DFT results

When Bi2AlS4I (space group C2/m) ((001) plane strained biaxially by +2%) is calculated with LDA, the atomic volume is 24.8 Å^3/atom.
When C5H3I2N (space group Fmm2) (pressurized to 1 GPa) is calculated with LDA, the atomic volume is 13.9 Å^3/atom. In the lab, C5H3I2N (Fmm2) at ambient pressure shows a volume of 16.30 Å³/atom (148 K, diffraction).